Computed values

Within AM05, HgSnBiAs (mercury tin bismuth arsenide) (No. 24) is found to have a density of states within about 0.2 eV of the Fermi level of 0.151 states/eV per atom.
ordered Ga0.5Al0.5S (No. 62) was studied in DFT-PBEsol, where its volume equals 21 Å³/atom.
Within DFT-PBEsol, CHfN3V3 (No. 38) is found to have a bulk modulus of 298 GPa.
Within DFT-PBEsol, Ni3In intermetallic (No. 139) (remark: without LO-TO splitting) is found to have a top optical phonon of 261 cm-1.
GaIn3PSb3 (No. 160) (under an applied pressure of 1.5 GPa) was studied in OFR2, where its density of states within about 0.2 eV of the Fermi level equals 0.036 states/eV per atom.
Within PET-OMAD-S (machine-learned potential), CdHg2Te3 (cadmium mercury telluride) (No. 156) is found to have an energy of formation of -0.2 eV/atom.
Al4AsN2P (No. 111) was studied in DFT (LDA), where its volume equals 15 Å³/atom.
cubic barium difluoride (CaF2-type starting structure) was studied in PET-MAD-S 1.6 (machine-learned potential), where its energy of formation equals -4.2 eV/atom. In the lab, BaF2 (Fm-3m) shows a formation enthalpy of -287 kcal/mol (fluorite type, 298 K).
Within DFT-PBEsol, NbSi2 (niobium disilicide) (No. 63) is found to have an energy of formation of -0.5 eV/atom. Experiment gives NbSi2 (P6222) a formation enthalpy of -32.1 kcal/mol (298 K).
Within DFT-PBEsol, Ba2ZrTiN4 (barium zirconium titanium nitride) (No. 82) is found to have a hole mass (harmonic mean over directions) of 0.803 m_e, a shear modulus (Hill average) of 30.53 GPa, a Young's modulus (Hill average) of 82.55 GPa, an elastic constant C11 of 190.8 GPa and an elastic constant C12 of 70.35 GPa.
Ta3Ir2In3 (P-62m) was studied in DFT-PBEsol, where its energy of formation equals -0.2 eV/atom.
Within DFT-r2SCAN, Bi2ILaO4 (No. 123) is found to have a lattice constant a of 4.008 Å, a lattice constant c of 9.791 Å, a density of 7.894 g/cm³ and a mean distance to the nearest neighbour of 2.469 Å. In the lab, it shows a = 4.001, c = 9.656 Å (diffraction).
Within rVV10, ZrTi2SnS8 (zirconium titanium tin sulfide) (No. 10) is found to have a lowest optical phonon at the zone centre (negative if imaginary) of -103.4 cm⁻¹.
Within PET-OMat-S (machine-learned potential), HfAg5 (P4/mmm) (remark: without LO-TO splitting) is found to have a top optical phonon of 158 cm-1.
Within DFT-r2SCAN, NiCoO2 (nickel cobalt oxide) (No. 166) (+3.6% equibiaxial strain in (0001), other strain components zero) (remark: without LO-TO splitting) is found to have a top optical phonon of 704 cm-1.
Sn3CdO4 (tin cadmium oxide) (No. 38) was studied in rVV10, where its density of states within about 0.2 eV of the Fermi level equals 0.044 states/eV per atom.
CN3TaZr3 (No. 99) was studied in DFT-HSE06, where its density of states within about 0.2 eV of the Fermi level equals 0.267 states/eV per atom.
In3Ir2Ag intermetallic (No. 123) was studied in MS-PBEl, where its volume equals 18 Å³/atom.
Within DFT-r2SCAN, ScNb2Pt6Ni3 (C2/m) is found to have an energy of formation of -0.7 eV/atom.
Within SG4, PtAu intermetallic (No. 166) is found to have a calculated band gap of 0.0 eV. Measurements on Au0.5Pt0.5 (alloy) find a band gap of 0 eV (metallic, no gap).
LuRhF6 (R-3) was studied in N12 (remark: doubtful), where its mean electron mass equals 2.13 m_e.
Ba2NiSi3 (Pmm2) was studied in DFT-PBEsol, where its lowest optical phonon at the zone centre (negative if imaginary) equals 70.63 cm⁻¹, its electron-phonon coupling constant λ equals 0.909 and its electrons' mean free path at 300 K equals 2.665 nm.
Within DFT-PBEsol, ordered Sr0.75Ba0.25S (No. 123) is found to have an elastic Debye temperature of 308.5 K.
NbPt2 intermetallic (No. 71) was studied in DFT-PBEsol, where its lowest optical phonon at the zone centre (negative if imaginary) equals 107.5 cm⁻¹.
HfSnPtSe6 (hafnium tin platinum selenide) (No. 146) (biaxially strained by -2.4% in the (0001) plane) was studied in r²SCAN+D3(BJ), where its strain normal to the (0001) plane equals 2.255 %.
Sc2Te (scandium telluride) (No. 186) was studied in r²SCAN+D3(BJ)-ATM, where its energy of formation equals -0.7 eV/atom.
Within DFT-r2SCAN, Be5STe4 (R3m) (-1% biaxial strain in the (10-10) plane) is found to have an energy relative to the unstrained cell of 1.889 meV/atom and a mean in-plane stress, positive in tension of -1.468 GPa.
Within vdW-DF2, AuYTe2 (gold yttrium telluride) (No. 160) is found to have a volume of 39 Å³/atom.
Within DFT-r2SCAN, CaSn2As (calcium tin arsenide) (No. 123) (remark: without LO-TO splitting) is found to have a top optical phonon of 177 cm-1.
Within DFT-PBEsol, Sb4Si3 (No. 227) is found to have a density of states within about 0.4 eV of the Fermi level of 0.598 states/eV per atom.
Within r²SCAN+D3(BJ), AsSI (arsenic sulfoiodide) (No. 12) is found to have a density of 4.665 g/cm³, a mean distance to the nearest neighbour of 2.488 Å, a lattice constant a of 13.05 Å, a lattice constant b of 3.853 Å, a lattice constant c of 8.683 Å and a β of the conventional cell of 130.3 °.
Cu6TaVTe8 (P-4m2) was studied in DFT-r2SCAN, where its hole mass (harmonic mean over directions) equals 0.428 m_e.